Calculated properties

Formula, Space group, System, Functional, Remark, Result, lab value
cubic Au₂S (aurous sulfide), "Pn-3m, No. 224", -, DFT (PBEsol), without LO-TO splitting, ω_max(Γ) 410 1/cm, -
BN, Fmm2, -, rev-vdW-DF2, -, unit-cell edge length a 2.514 Å; b lattice parameter 6.597 Å; lattice constant c 4.348 Å; volumetric mass density 2.286 g cm⁻³; avg. NN distance rNN 1.450 Å; shortest bond length from N to its first coordination sphere 1.450 Å, "BN (zincblende, F-43m): density = 3.49 g/cm³ (ceramic, sintered compact)"
NaNCO, R3m, at 2.5 GPa, DFT (PBEsol), -, orientationally averaged effective hole mass (harmonic average) 2.189 m₀; single-crystal elastic constant C11 47.82 GPa; single-crystal elastic constant C12 23.80 GPa; single-crystal elastic constant C13 34.72 GPa; single-crystal elastic constant C33 123.5 GPa, -
GaAlAs2, P3m1, +2.4% uniaxial strain along [0001], DFT (PBEsol), -, energy relative to the unstrained structure 5.463 meV per atom; uniaxial stress (tension positive) 3.174 GPa, -
3C-carborundum, -, -0.8% uniaxial strain along [110], GFN1-xTB (tight binding), doubtful, electron effective mass m* 0.43 m₀, "unstrained SiC (zincblende, F-43m): electron mass = 0.31 m_e"
wurtzite boron monophosphide, "P6₃mc, No. 186", +1.6% biaxial strain in the (11-20) plane, GFN1-xTB (tight binding), -, calculated Eg (direct) 2.424 eV, "BP (F-43m): smallest direct gap = 4.25 eV (film, photo- and electroreflectance)"
half-Heusler TiPtGe, "F-43m, No. 216", at 3 GPa, DFT (PBEsol), without LO-TO splitting, ω_max(Γ) 256 1/cm, -
trigonal strontium tin antimonide SrSn₂Sb₂, "P-3m1, No. 164", -, DFT (PBEsol), -, "Drude plasma energy ħω_p averaged over directions 3.149 eV; ab-plane unscreened plasma frequency 3.679 eV; c-axis Drude plasma frequency 1.640 eV; bulk resistivity × MFP, directional mean 23.54 10⁻¹⁶ Ω m²; in-plane ρλ product 17.82 10⁻¹⁶ Ω m²; c-axis resistivity scaling figure of merit (ρ0λ) 65.67 10⁻¹⁶ Ω m²", -
cubic boron monoarsenide, "F-43m, No. 216", +1.6% biaxial strain in the (111) plane, BLYP, -, electron effective mass m* 0.32 m₀, -
B1 barium monoselenide, -, at 4 GPa, PW91, -, V/N 33.5 Å^3/atom, BaSe (Fm-3m) at ambient pressure: volume = 35.94 Å³/atom (diffraction)
tr3-calcium disilicide, -, -, MACE-MPA-0 (machine-learned potential), -, V/N 22.0 Å^3/atom, CaSi2 (P-3m1): volume = 22.25 Å³/atom (diffraction)
rhombohedral B₆P (boron subphosphide), "R-3m, No. 166", +2.4% biaxial strain in the (0001) plane, PET-OMat-S (machine-learned potential), -, V/N 9.1 Å^3/atom, -
zinc-blende cadmium(II) telluride, "F-43m, No. 216", +1.5% biaxial strain in the (001) plane, DFT (PBEsol), without LO-TO splitting, ω_max(Γ) 140 1/cm, unstrained CdTe (F-43m): highest zone-centre phonon = 141 cm⁻¹ (Raman scattering)
zinc-blende aluminium arsenide, -, -1% uniaxial strain along [001], r2SCAN meta-GGA, -, V/N 22.8 Å^3/atom, unstrained AlAs (F-43m): volume = 22.67 Å³/atom (diffraction)
cubic Cu (copper), "Fm-3m, No. 225", +0.8% biaxial strain in the (001) plane, RPBE, -, "electronic DOS in a window of about ±0.2 eV centered on the Fermi energy 0.300 states/eV per atom; average band velocity magnitude at EF 11.18 10⁵ m/s; Drude plasma energy ħω_p averaged over directions 8.965 eV; ab-plane unscreened plasma frequency 8.972 eV; c-axis Drude plasma frequency 8.952 eV; bulk resistivity × MFP, directional mean 6.941 10⁻¹⁶ Ω m²", "unstrained Cu (Fm-3m): plasma energy = 9.3 eV (bulk), plasma energy = 8.8 eV (Drude fit to optical data)"
tetragonal ordered Si₀.₅Ge₀.₂₅Sn₀.₂₅, "P-4m2, No. 115", -1.5% biaxial strain in the (001) plane, GFN1-xTB (tight binding), -, V/N 24.6 Å^3/atom, -
trigonal Al₃P₂As, "P3m1, No. 156", -, r2SCAN meta-GGA, -, calculated bandgap energy 1.71 eV, -
CaAl2C2, P-3m1, -, SevenNet-l3i5 (machine-learned potential), -, E_f -0.28 eV per atom, -
RbO3Br, R3m, -, WC, -, V/N 17.9 Å^3/atom, -
trigonal indium aluminum phosphide InAl₂P₃, "P3m1, No. 156", -, PBEsol+D3(BJ), -, calculated bandgap energy 1.10 eV, -
HfTaNb2C4, I-4m2, -, r2SCAN meta-GGA, -, single-crystal elastic constant C33 676.0 GPa; single-crystal elastic constant C44 191.7 GPa; isotropic Poisson ratio (VRH) 0.205; polycrystalline longitudinal elastic wave velocity vl 7.472 km/s; transverse sound velocity vt of the polycrystalline aggregate 4.553 km/s; Debye temperature from elastic wave velocities 663.7 K, -
tetragonal RuNi intermetallic, "P4/mmm, No. 123", -, DFT (PBEsol), -, ρ(300 K) 10.8 uOhm cm, -
Pd, Fm-3m, +2.25% biaxial strain in the (001) plane, r2SCAN meta-GGA, -, ρph(300 K) in the ab plane 9.619 uOhm cm; e-ph resistivity at room temperature (I ∥ c) 10.21 uOhm cm; electron-phonon mass enhancement parameter λ 0.425; electron MFP at room temperature 7.387 nm, "unstrained Pd (Fm-3m): resistivity = 10.8 μΩ cm (293 K); unstrained Pd (fcc, Fm-3m): resistivity = 10.8 μΩ cm (273 K)"
defect chalcopyrite CdIn2Te4, I-4, -, r2SCAN+rVV10, -, calculated bandgap energy 1.27 eV, band gap = 1.15 eV (indirect)